First-principles data

formula & symmetry & case & functional & remark & highest zone-center phonon [cm⁻¹] & expt. \\
\hline
PbSi3CGe3 & Pmm2 & - & HSE & without LO-TO splitting & 763 & - \\
tetragonal TaW2Mo5 & I4/mmm & - & HSE & without LO-TO splitting & 272 & - \\
tetragonal Fr4Na4Te3Se & I4mm & - & GGA-PBEsol & without LO-TO splitting & 184 & - \\
cubic BaSnF6 & Fm-3m & +0.8% biaxial strain parallel to (001) & r²SCAN & without LO-TO splitting & 594 & - \\
rhombohedral SrCO3 & R3m & uniaxially strained by +2% along [1-100], zero transverse strain & r2SCAN+D3(BJ)-ATM & without LO-TO splitting & 1437 & unstrained SrCO3 (Pnma): highest zone-centre phonon = 1546 cm⁻¹ (298 K, Raman spectroscopy) \\
cubic K2AgRhF6 & Fm-3m & - & r²SCAN & without LO-TO splitting & 524 & - \\
AgHI2 & I4/mcm & on the lattice of KHI2 & GGA-PBEsol & without LO-TO splitting & 653 & - \\
orthorhombic Ca2MgRu2 & Immm & - & r²SCAN & without LO-TO splitting & 321 & - \\
tetragonal La2AgCu & P4/mmm & - & LDA & without LO-TO splitting & 116 & - \\
tetragonal Lu5Co4Cu & P4/mmm & - & r²SCAN & without LO-TO splitting & 172 & - \\
Cd2SnSiAs4 & I-42m & - & GGA-PBEsol & without LO-TO splitting & 384 & - \\
orthorhombic Al2B3As3Sb2 & Imm2 & under 4 GPa & GGA-PBEsol & without LO-TO splitting & 620 & - \\
rhombohedral Mg2Hg5S7 & R3m & strained +3% in shear between [0001] and [1-100] & r²SCAN & without LO-TO splitting & 376 & - \\
rhombohedral Ti3Cr2 & R-3m & lattice fixed to that of Ti3Mo2 & SevenNet-0 (machine-learned potential) & without LO-TO splitting & 184 & - \\
monoclinic CsGaSe2 & C2 & - & r²SCAN & without LO-TO splitting & 292 & - \\
Gd2BiO2 & I4/mmm & +1% biaxial strain in the (001) plane & GGA-PBEsol & without LO-TO splitting & 492 & - \\